At the r²SCAN+D3(BJ) level, Ga4TeSe2S (space group P3m1) (remark: without LO-TO splitting) shows a highest zone-center phonon of 320 cm-1.
According to PBE, ordered SnS0.5Se0.5 (space group P4/mmm) has a volume of 26 Å³/atom.
At the GLLB-SC level, PbZnSSe (space group R3m) shows an electron effective mass of 0.50 m_e.
According to PBE, ordered Ta1.5Nb1.5Pb (space group R32) has a lattice constant a of 7.689 Å, a lattice constant c of 9.090 Å, a density of 13.23 g/cm³, a mean distance to the nearest neighbour of 2.766 Å, a shortest distance from Pb to its first shell of neighbours of 2.994 Å and a longest distance from Pb to its first shell of neighbours of 3.026 Å.
According to PET-OMat-S (machine-learned potential), RuNiSi3 (space group I4mm) has a formation energy of -0.2 eV/atom.
At the PET-MAD-S 1.6 (machine-learned potential) level, B2 RuGa (space group Pm-3m) shows a bulk modulus of 187 GPa.
At the GFN1-xTB (tight binding) level, ordered Sn0.125Ge0.875 (space group Pmm2) ((001) in-plane biaxial strain of +0.8%) shows an energy relative to the unstrained cell of 1.047 meV/atom and a mean in-plane stress, positive in tension of 0.849 GPa.
According to MACE-MPA-0 (machine-learned potential), Hf4VCr2N7 (space group C2/m) has a volume of 11 Å³/atom.
When unstrained LaCuOSe (P4/nmm) is measured, the band gap is 2.82 eV. At the HSE06 level, LaCuOSe (space group P4/nmm) (uniaxial [100] strain of +1%) shows a calculated smallest direct gap of 2.657 eV.
According to PBEsol, Pb3ZrTi2O9 (space group P4mm) (+3% biaxial strain in the (001) plane, other dimensions held) has a mean distance to the nearest neighbour of 2.062 Å, a shortest distance from Pb to its first shell of neighbours of 2.498 Å and a longest distance from Pb to its first shell of neighbours of 2.927 Å.
At the PET-OMat-S+D3(BJ) (machine-learned potential) level, ordered W0.5Mo0.5Se2 (space group Pmmn) ((010) in-plane biaxial strain of +1%) shows an energy relative to the unstrained cell of 2.618 meV/atom and a mean in-plane stress, positive in tension of 2.046 GPa.
At the LDA level, YMoSe3 (space group P3m1) (+3.6% biaxial strain in the (0001) plane, other dimensions held) shows a density of states within about 0.2 eV of the Fermi level of 0.700 states/eV per atom, a spin polarisation near the Fermi level of -16.57 % and a largest spin moment on one atom of 1.498 μB.